DFT results

[r²SCAN] W2Cr7Os3C8 [P-6m2]: net magnetic moment μ = 0.0 μ_B/atom
[PBEsol] Ni2CoSn [Cmcm]: formation energy = -0.1 eV/atom
[r²SCAN] KLaZr2S6 [C2/m]: net magnetic moment μ = 0.0 μ_B/atom
[r²SCAN] GdIrBi [Pnma] (remark: the magnetic order is undecided): maximum local magnetic moment = 7.06 μ_B, saturation magnetization = 0.00 T, Fermi-level spin polarization magnitude = 0.0 %, min(E_non-FM) − E_FM = -2 meV per magnetic atom
[r²SCAN] CsTl2LaO5 [P4/mmm]: formation energy = -1.7 eV/atom
[r2SCAN+rVV10] Ba4Ni3C18 [P-3m1] (remark: the magnetic order is undecided): net magnetic moment μ = 0.0 μ_B/atom
[r²SCAN] EuMg2SbO6 [R3]: calculated minimum vertical gap between the valence and conduction bands = 0.78 eV
[PBE] IrO2 [P42/mnm]: volume per atom = 11 A^3/atom [experimental value: volume 10.68 Å³/atom (diffraction)]
[r²SCAN] Ba3Ir4Sn4 [I-43m]: volume per atom = 25 A^3/atom
[PBE] Cs2BaSrF6 [Fm-3m]: volume per atom = 24 A^3/atom
[HSE06] SrMgC4 [P4_2/nnm]: calculated minimum vertical gap between the valence and conduction bands = 4.55 eV
[PBE] Cr5CoB4 [P4/m]: net magnetic moment μ = 0.1 μ_B/atom
[HSE06] Ac2NiMnO6 [R-3]: maximum local magnetic moment = 2.69 μ_B, saturation magnetization = 0.49 T, min(E_non-FM) − E_FM = 36 meV per magnetic atom
[r²SCAN] Zr8H9 [Fm-3m]: mass density = 5.73 g/cm3, atomization energy per atom = 4.34 eV/atom, density of states at the Fermi level = 0.547 per eV per atom
[r2SCAN+U] zinc blende cobalt(II) oxide: maximum local magnetic moment = 2.44 μ_B, saturation magnetization = 0.00 T, min(E_non-FM) − E_FM = -90 meV per magnetic atom [experimental value: CoO (rock salt, Fm-3m): ordered moment 3.8 μB (for Co)]
[r²SCAN] ZnAlO(PO4) [C2/m]: net magnetic moment μ = 0.0 μ_B/atom